{"formula": "mercury molybdenum oxide Hg2Mo2O7", "sg": "P-1", "xc": "DFT (r2SCAN)", "computed band gap [eV]": 2.41}
{"formula": "RbSnGe2As3", "sg": "Pnma", "case": "temperature: 300", "xc": "Boltzmann equation in r2SCAN", "mean lattice thermal conductivity at 300 K by the Boltzmann equation in r2SCAN [W/(m K)]": 1.61, "lattice thermal conductivity in its worst direction at 300 K by the Boltzmann equation in r2SCAN [W/(m K)]": 0.33, "ratio of the best direction's lattice thermal conductivity to the worst's at 300 K by the Boltzmann equation in r2SCAN": 11.67, "mean width of the phonons, as a share of their frequency, at 300 K by the Boltzmann equation in r2SCAN [%]": 1.29, "share of the lattice thermal conductivity that is tunnelling between modes at 300 K by the Boltzmann equation in r2SCAN [%]": 4.56}
{"formula": "strontium nickel hydride SrNiH3", "sg": "Pm-3m", "xc": "r2SCAN, for the best-conducting or the mean polarisation", "energy of the lowest plasmon for the best-conducting or the mean polarisation [eV]": 1.86}
{"formula": "niobium iron antimonide (NbFeSb)", "sg": "F-43m", "measured": "band gap = 0.41 eV (room-temperature FTIR reflectance)", "xc": "HSEsol", "computed band gap [eV]": 1.24}